Calculated properties

TaMoCN (Pmn21, #31), same cell size and shape as TaNbCN / mBEEF / density of states N(E) averaged over approximately EF ± 0.2 eV: 0.424 states/eV per atom
HfTiMo6 (Cmmm, #65) / HSE06 / density of states N(E) averaged over approximately EF ± 0.2 eV: 0.594 states/eV per atom
orthorhombic OsB2 (Pmmn), -2% biaxial strain in the (001) plane / rev-vdW-DF2 / density of states N(E) averaged over approximately EF ± 0.2 eV: 0.196 states/eV per atom
W (Im-3m, #229), under uniaxial strain of +2.25% in the [110] direction / OFR2 / density of states N(E) averaged over approximately EF ± 0.2 eV: 0.446 states/eV per atom / mean Fermi speed: 8.128 10⁵ m/s / Drude plasma energy ħω_p averaged over directions: 7.494 eV / (ρλ)_avg over directions: 8.499 10⁻¹⁶ Ω m² / uniaxial stress σ (positive in tension): 8.001 GPa; vs experiment: W (Im-3m): product of resistivity and mean free path 10.1 10⁻¹⁶ Ω m² (film, by Fuchs' model, Fuchs-Sondheimer fit of resistivity against thickness); unstrained W (Im-3m): plasma energy 6.4 eV
hexagonal NbB2, (10-10) plane strained biaxially by +1.6% / rev-vdW-DF2 / density of states N(E) averaged over approximately EF ± 0.2 eV: 0.367 states/eV per atom / mean Fermi speed: 7.901 10⁵ m/s / strain energy per atom: 8.962 meV/atom / average in-plane stress (σxx + σyy)/2 (tensile > 0): 9.325 GPa
MoGeO2 (R-3m, #166), under uniaxial strain of -2% in the [11-20] direction / HSE12s (remark: doubtful) / density of states N(E) averaged over approximately EF ± 0.2 eV: 0.279 states/eV per atom
Ni2As (P4/nmm, #129), same cell size and shape as Cu2As / PBEsol / density of states N(E) averaged over approximately EF ± 0.2 eV: 0.985 states/eV per atom / Drude plasma energy ħω_p averaged over directions: 4.421 eV / unscreened plasma energy in the basal plane: 4.702 eV / c-axis Drude plasma frequency: 3.797 eV / (ρλ)_avg over directions: 8.197 10⁻¹⁶ Ω m² / ab-plane ρ × λ: 7.465 10⁻¹⁶ Ω m²
Rh2CuPb (Fm-3m, #225) / optB86b-vdW / density of states N(E) averaged over approximately EF ± 0.2 eV: 0.403 states/eV per atom / mean Fermi speed: 5.094 10⁵ m/s
ZrIrCoAl (F-43m, #216), (001) plane strained biaxially by +2.4% / HSE06 / density of states N(E) averaged over approximately EF ± 0.2 eV: 0.214 states/eV per atom / degree of spin polarisation around EF: 99.98 % / largest local magnetic moment (spin contribution): 1.640 μB / strain energy per atom: 14.10 meV/atom / average in-plane stress (σxx + σyy)/2 (tensile > 0): 6.235 GPa
Ni4Au (C2/m, #12), same cell size and shape as Pt4Au / r2SCAN / density of states N(E) averaged over approximately EF ± 0.2 eV: 1.182 states/eV per atom / degree of spin polarisation around EF: -74.83 % / largest local magnetic moment (spin contribution): 0.969 μB
Rh2CuAl (P4/mmm, #123), same cell size and shape as Ni2CuAl / HSE06 / density of states N(E) averaged over approximately EF ± 0.2 eV: 0.650 states/eV per atom / mean Fermi speed: 4.608 10⁵ m/s
Ni7Cu (Fm-3m), on the lattice of Pd7Cu / HSE06 (remark: doubtful) / density of states N(E) averaged over approximately EF ± 0.2 eV: 0.290 states/eV per atom